Formula; Space group; Case; observed; Method; Remark; Theoretical E_gap [eV]
Sr2HfSnO6; P4/mmm; -; -; DFT (PBE); -; 2.6
ZrTiO4; P21; -; ZrTiO4 (alloy, Pbcn): band gap 3.65 eV (diffuse reflectance at room temperature); GW (G0W0 from PBE); -; 4.0
LaSb2FeO6; R3; at 7.5 GPa; -; DFT (PBEsol); -; 0.7
CdZnW2O8; P2; -0.8% biaxial strain in the (100) plane; -; PBE0; -; 5.0
GeS (germanium monosulfide); -; two-dimensional (2D) nanosheet; -; HSE06@PBE; -; 2.4
cubic potassium zinc fluoride; -; -1.5% uniaxial strain along [001]; -; GW (G0W0 from PBE); -; 7.3
TaV3C4; P-6m2; -; -; rSCAN; -; 0.0
In2GaAlO6; R3; +1.5% biaxial strain in the (10-10) plane; -; HSE03; -; 3.4
Zn2GeO4 (zinc germanate); I-42d; -; Zn2GeO4 (R-3): band gap 4.68 eV; DFT (PBEsol); -; 1.9
Ge5Si3; Cm; -3% uniaxial strain along [010]; -; B3LYP; doubtful: the k-points may have missed a band edge, or a crossing of bands; 1.1
ScGaSi2O7; C2; -; -; HSE03; -; 5.5
CdI2-type hafnium diselenide; -; -4.5% biaxial strain in the (0001) plane, other dimensions held; unstrained HfSe2 (P-3m1): band gap 1.13 eV; HSE03; doubtful: the step to a band edge, which was taken from another method's bands, may not hold here; 0.0